Calculated properties

At the r2SCAN+rVV10 level, antifluorite SnCa2 shows a calculated VBM–CBM gap of 0.85 eV. Measurements on SnCa2 (Pnma) find a band gap of 0.9 eV (298 K). According to r2SCAN+rVV10, CH3NH3TlGe2Cl6 (P1) has a modulus of rigidity (G) of 5 GPa and a tensile modulus of 13 GPa. According to HSE06, orthorhombic Na2La2AgB3O9 (Amm2) has a calculated Eg^dir of 4.77 eV. According to r2SCAN+rVV10, a (0 0 1)-oriented surface of triclinic Cd4AuAlB4F28 (P-1) has an electron affinity at the semilocal level of 8.85 eV and an ionisation potential from a semi-local functional of 11.03 eV. At the r2SCAN level, Cd2Zn3Se3S2 (Cmc21) shows an E_f of -0.84 eV atom⁻¹. According to PBE0, monoclinic CaC2-II has a calculated VBM–CBM gap of 4.03 eV. According to r2SCAN, LaMnSi (P4/nmm) has a compression modulus of 61 GPa. At the HSE06 level, Ba3ZnTa2O9 (P-3m1) shows a magnetic moment of 0.00 μ_B/atom. At the r2SCAN level, monoclinic Hg2Ba2NaCsTe2Se2F2 (C2/m) shows a theoretical density of 5.68 g/cm³, a formation energy with respect to competing phases of 45 meV atom⁻¹ and an atomization energy per atom of 3.35 eV atom⁻¹. At the r2SCAN+U level, orthorhombic potassium barium copper oxide (K4BaCu6O12) (Cmmm) shows a theoretical density of 3.78 g/cm³ and a formation energy with respect to competing phases of 24 meV atom⁻¹. At the r2SCAN level, orthorhombic rhodium germanide (RhGe2) (Cmce) shows a volume per atom of 16.3 Å^3/atom. According to r2SCAN, a (1 1 0)-oriented surface of tetragonal vanadium arsenide (VAs2) (I4/mcm) has a surface energy σ of 0.84 J/m^2. At the r2SCAN level, CsBaHf6N9 (P312) shows a volume per atom of 15.2 Å^3/atom. At the r2SCAN level, monoclinic Be2Si2As3P (C2) shows a magnetic moment of 0.00 μ_B/atom. According to a hydrogen-like model (on r2SCAN's band mass), interstitial H in NaInO2 (R-3m) (remark: a hydrogen-like estimate) has a donor level below the CBM of 0.05 eV and a depth of the defect's deepest level from the nearer band edge of 0.05 eV. At the r2SCAN+rVV10 level, cubic ordered In0.5Ga0.5As (F-43m) shows a volume per atom of 25.4 Å^3/atom. At the optB86b-vdW level, trigonal WSeS (P321) shows a volume per atom of 20.1 Å^3/atom. At the r2SCAN level, WP (I41md) shows a volume per atom of 14.8 Å^3/atom. Experimentally, WP (Pnma) has a volume of 14.39 Å³/atom (diffraction). According to HSE06, CdI2-type PdTe2 has a calculated VBM–CBM gap of 0.00 eV. In experiments on PdTe2 (P-3m1), the band gap is 0 eV (a metal, no gap). At the HSEsol level, rhombohedral InMg13Te7Se7 (R3) shows a calculated band-gap energy (incl. SOC) of 0.93 eV, a theoretical density of 3.76 g/cm³ and a formation energy with respect to competing phases of 76 meV atom⁻¹. At the r2SCAN+rVV10 level, cubic Mg2SiS4 (Fd-3m) shows a modulus of rigidity (G) of 48 GPa and a tensile modulus of 121 GPa. At the r2SCAN+rVV10 level, orthorhombic barium calcium tin oxide (Ba2Ca2Sn3O10) (Cmce) shows a magnetic moment of 0.00 μ_B/atom. According to HSE06, rhombohedral CrB6O12 (R-3) has a calculated Eg^dir of 2.18 eV. According to r2SCAN, Ba2Ti5O9 (P4/mmm) has an E_f of -3.14 eV atom⁻¹. At the r2SCAN level, a neutral O-site vacancy in tetragonal Ta2Ir2Sr3KO12 (P42/n) (O-rich) shows a defect formation enthalpy ΔHf of 4.37 eV. According to r2SCAN, orthorhombic iron cobalt germanide (Fe5Co4Ge) (Cmmm) has a modulus of rigidity (G) of 107 GPa and a tensile modulus of 271 GPa. According to HSE06, orthorhombic potassium zinc aluminum phosphide (K2Zn2Al7P9) (Imm2) has a calculated VBM–CBM gap of 1.54 eV. At the r2SCAN+rVV10 level, triclinic V2MnTl3KTeO12 (P1) shows an E_f of -1.84 eV atom⁻¹. At the r2SCAN level, GaCsS2-mC64 (C2/c) shows a modulus of rigidity (G) of 16 GPa and a tensile modulus of 41 GPa. At the r2SCAN level, orthorhombic strontium niobium selenide (SrNb2Se4) (Pbcm) shows a volume per atom of 24.1 Å^3/atom. At the r2SCAN+rVV10 level, orthorhombic W3TeSe5 (Cmc21) shows a formation energy with respect to competing phases of 15 meV atom⁻¹. At the r2SCAN+rVV10 level, CoS2 (Pnnm) (remark: the magnetic order is undecided) shows a magnetic moment of 0.00 μ_B/atom. Experimentally, CoS2 (Pa-3) has a saturation moment per atom of 0.28 μB (bulk, printed per Co atom).